When O$_2$SnZn in I4mm is calculated with LDA (VWN), the theoretical energy gap is 1.10 eV.

When KLa$_2$O$_6$Ta in P4mm is calculated with HSEsol, the theoretical energy gap is 3.35 eV.

When O$_3$PbZr in P4mm ((001) biaxial strain, ε = +2%) is calculated with PBEsol, the theoretical energy gap is 2.10 eV.

We ran PW91 on HfTaNbC3 in P3m1 and found that its theoretical energy gap is 0.00 eV.

When Al$_2$O$_6$SrTi in R32 (lattice parameters set to SrAl$_2$ZrO$_6$ values) is calculated with rSCAN, the theoretical energy gap is 2.10 eV.

When sinoite (N$_2$OSi$_2$) ((001) biaxial strain, ε = +3%) is calculated with LDA, the theoretical energy gap is 4.59 eV.

In experiments on Rb2Te (phase not stated) at ambient pressure, the band gap is 3.3 eV. When Rb2Te in P63/mmc (at 1.5 GPa) is calculated with PBE, the theoretical energy gap is 1.92 eV.

When ClInLiP in R3m is calculated with PBE+D3(BJ), the theoretical energy gap is 1.01 eV.

We ran r2SCAN+rVV10 on CMoNZr in P3m1 and found that its theoretical energy gap is 0.00 eV.

Experiment gives unstrained SrTiO3 (I4/mcm) a band gap of 3.2 eV (single crystal, 4.2 K, spectroscopic ellipsometry). When tetragonal SrTiO3 in I4/mcm (-0.75% biaxial strain in the (001) plane) is calculated with PBE, the theoretical energy gap is 2.05 eV.

When BaCuFO in P4/nmm is calculated with PBE+U, the theoretical energy gap is 1.18 eV.

In the lab, InTe (I4/mcm) shows a band gap of 0.22 eV (polycrystal, optical absorption). We ran PBE0@PBE on InTe in C2/m (remark: doubtful: the step to a band edge, which was taken from another method's bands, may not hold here) and found that its theoretical energy gap is 0.99 eV.

We ran HSE06 on a sheet of Al4TeSe2S and found that its theoretical energy gap is 2.31 eV.

When antifluorite Li2S in Fm-3m is calculated with PBE0@PBE, the theoretical energy gap is 5.02 eV.

We ran PW91 on cubic spinel Ga$_2$O$_4$Zn and found that its theoretical energy gap is 2.31 eV.

When Pt$_3$Se$_8$Sn in C2/m ((100) biaxial strain, ε = -1%) is calculated with PBE+D3(BJ), the theoretical energy gap is 0.00 eV.

We ran r²SCAN on LaPb$_4$Pt$_4$Y in P4mm and found that its theoretical energy gap is 0.00 eV.

In experiments on unstrained CInNb2 (P63/mmc), the band gap is 0 eV (a metal, no gap). When CInNb$_2$ MAX phase ((11$\bar{2}$0) biaxial strain, ε = +0.75%) is calculated with WC, the theoretical energy gap is 0.00 eV.

When BePb$_2$SrTi in P4/nmm is calculated with r2SCAN+rVV10, the theoretical energy gap is 0.00 eV.

When InN$_4$Sc$_2$Y in I$\bar{4}$m2 (uniaxial [110] strain of -1.6%) is calculated with PBEsol, the theoretical energy gap is 0.59 eV.

In experiments on unstrained BN (hexagonal, P63/mmc), the band gap is 5.8 eV (direct). We ran non-SCC DFTB+LJ (tight binding) on h-BN ((0001)-plane biaxial strain: -1.5%, cell clamped out of plane) and found that its theoretical energy gap is 3.45 eV.

In experiments on GaSb (P63mc), the band gap is 0.84 eV (nanostructure, monochromated valence EELS onset). We ran revPBE+D3(BJ) on wurtzite GaSb in P6$_3$mc ((0001) biaxial strain, ε = -0.5%) and found that its theoretical energy gap is 0.20 eV.

We ran PBE on AsNbPTa in Imm2 ((100) biaxial strain, ε = -2.4%) and found that its theoretical energy gap is 0.00 eV.

When L10 FePd in P4/mmm (spins alternating (100) planes) is calculated with r2SCAN+rVV10, the theoretical energy gap is 0.00 eV.

When HgMgS$_5$Zn$_3$ in R3m is calculated with PBEsol, the theoretical energy gap is 0.92 eV.

When a sheet of InGaSSe is calculated with HSE06, the theoretical energy gap is 2.21 eV.

We ran HSE06 on Hf3SnO8 in Amm2 and found that its theoretical energy gap is 4.67 eV.

When BaO$_6$PbZr$_2$ in Amm2 (pressurized to 3 GPa) is calculated with HSE06@PBE, the theoretical energy gap is 5.25 eV.

We ran PBE on As$_2$BGa in P$\bar{6}$m2 and found that its theoretical energy gap is 0.00 eV.

We ran PW91 on CoFe$_2$Rh in Cmmm ((100) biaxial strain, ε = +1.5%) and found that its theoretical energy gap is 0.00 eV.

When K$_2$O$_6$SbTa in Fm$\bar{3}$m is calculated with GW (G₀W₀@PBE), the theoretical energy gap is 4.48 eV.

Experiment gives unstrained GaP (F-43m) a band gap of 2.26 eV (300 K). When GaP ((110) biaxial strain, ε = +2%) is calculated with revPBE, the theoretical energy gap is 1.40 eV.